When Ho2O3 (Ia-3) is measured, the volume is 14.91 Å³/atom (diffraction).
Q: What does r2SCAN give for Ho2O3 [C2/m]?
A: The volume is 13 Å³ per atom.

Measurements on BaSe3 (P-421m) find a volume of 28.15 Å³/atom (diffraction).
Q: What does r2SCAN give for BaSe3 [P-421m]?
A: The volume is 29 Å³ per atom.

As measured, AuSb2 (Fm-3m) has a volume of 24.57 Å³/atom (diffraction).
Task: estimate the r2SCAN result for AuSb₂ [No. 15].
Answer: volume 28 Å³ per atom

Task: estimate the r2SCAN+rVV10 result for YNa₅O₄ [No. 61].
Answer: volume 16 Å³ per atom

Q: What does r2SCAN give for In₂MgCu₂S₅ [No. 122]?
A: The volume is 21 Å³ per atom.

Task: estimate the r2SCAN+rVV10 result for Ni₃ThB [No. 74].
Answer: volume 14 Å³ per atom

Q: What does r2SCAN+rVV10 give for V₂CuTe₄ [No. 227]?
A: The volume is 25 Å³ per atom.

Q: What does r2SCAN give for Sn₅Ir₃La₂ [No. 72]?
A: The volume is 23 Å³ per atom.

Task: estimate the r2SCANh result for Ga₂₄Ge₅SiO₄₈ [No. 10].
Answer: volume 11 Å³ per atom

Q: What does r2SCAN give for Ta8Pd40Au16Si [Pmmm] (no spin)?
A: The volume is 16 Å³ per atom.

Q: What does r2SCAN give for Ga₂GeO₅ [No. 58]?
A: The volume is 12 Å³ per atom.

Q: What does r2SCAN give for Fe2CrGe [Fm-3m]?
A: The volume is 12 Å³ per atom.

Q: What does r2SCAN+D4 give for Au₂Sb₃ [No. 166]?
A: The volume is 24 Å³ per atom.

Q: What does r2SCAN give for Ag2GeTeS2 [Cc]?
A: The volume is 25 Å³ per atom.

Task: estimate the HSE06 result for Co16FeGe7O32 [Cm].
Answer: volume 10 Å³ per atom

Task: estimate the r2SCAN+rVV10 result for CuAg₂GeSe₄ [No. 121].
Answer: volume 24 Å³ per atom